Computed values

Task: estimate the RPBE result for the (001) facet of TiCuH (titanium copper hydride) in P4/nmm, tetragonal (slab: large).
Answer: adsorption energy of H by RPBE -0.33 eV

Q: What does r2SCAN+U give for Mn8Sb16O33 in P1, triclinic?
A: The volume is 16 Å³/atom.

Q: What does r2SCAN give for NbRhSn intermetallic in F-43m, cubic?
A: The bulk modulus is 170 GPa.

Task: estimate the r2SCAN+D4 result for Fr3SbTe3 in R3m, rhombohedral.
Answer: calculated least direct gap 1.51 eV

Task: estimate the HSE06 result for GaAlS3 in R3m.
Answer: calculated least direct gap 3.32 eV

Task: estimate the HSE06+D3 result for LuBiO4 in Pbcm.
Answer: calculated least direct gap 2.42 eV and density 10.10 g/cm³

Task: estimate the r2SCAN+rVV10 result for Tl2GeSiTe4 in I-42m, tetragonal.
Answer: magnetic moment 0.0 μB/atom

Task: estimate the r2SCANh result for TlCuZn10S12 (thallium copper zinc sulfide) in P3, trigonal.
Answer: formation energy -0.9 eV/atom

Task: estimate the r2SCAN result for the (116) facet of Ni2Pd4Cu3In3 intermetallic in I4/mmm, tetragonal (no spin).
Answer: work function 4.6 eV

Task: estimate the r2SCAN+rVV10 result for Ga2Cu3La5Si3BrF in R3m, rhombohedral.
Answer: bulk modulus 74 GPa

Task: estimate the r2SCAN+rVV10 result for K2NiF4-type dicalcium germanate in I4/mmm, tetragonal.
Answer: volume 12 Å³/atom
In the lab, Ca2GeO4 (Pnma) shows a volume of 14.46 Å³/atom (295 K, diffraction).

Task: estimate the r2SCAN+rVV10 result for Cs2MnSe2 (cesium manganese selenide) in P2/m, monoclinic.
Answer: volume 42 Å³/atom
In the lab, Cs2MnSe2 (Ibam) shows a volume of 36.33 Å³/atom (diffraction).

Task: estimate the HSE06 result for In3AlO6 in Pnma.
Answer: volume 13 Å³/atom

Q: What does r2SCAN+rVV10 give for a neutral selenium vacancy in spinel CdY2Se4?
A: The change of the net moment by a vacancy is 0.00 μB.

Q: What does r2SCAN+rVV10 give for Ca3SnTe4 in I4/mmm?
A: The magnetic moment is 0.0 μB/atom.

Task: estimate the r2SCAN result for Cd2ZnBeSe4 in I-4.
Answer: shear modulus 25 GPa and Young's modulus 67 GPa

Task: estimate the r2SCAN result for Ta3Sc6C6S2Br in P-3m1, trigonal.
Answer: bulk modulus 165 GPa

Task: estimate the r2SCAN result for YZrAs2 (yttrium zirconium arsenide) in R-3m, rhombohedral.
Answer: bulk modulus 103 GPa

Task: estimate the r2SCANh result for Ga8AuAg15B8O32 in I-4, tetragonal.
Answer: calculated band gap with spin-orbit coupling 1.19 eV, density 6.89 g/cm³ and energy above competing phases 92 meV/atom

Q: What does r2SCAN give for the (01-18) facet of MgCu3 intermetallic in R-3m, rhombohedral?
A: The surface energy is 1.4 J/m2.

Q: What does r2SCAN+rVV10 give for SnCdAg2Se2S2 in C2, monoclinic?
A: The formation energy is -0.4 eV/atom.

Q: What does r2SCAN+rVV10 give for KBiSe2 (potassium bismuth selenide) in C2/c, monoclinic?
A: The volume is 32 Å³/atom.
Experimentally, KBiSe2 (R-3m) has a volume of 30.22 Å³/atom (298 K, diffraction).

Q: What does r2SCAN+U+rVV10 give for Mn13Ge2I24 in P1, triclinic (remark: the magnetic order is undecided)?
A: The magnetic moment is 0.1 μB/atom.

Task: estimate the HSE06 result for Ni2InSb (nickel indium antimonide) in Pmma, orthorhombic.
Answer: calculated band gap 0.0 eV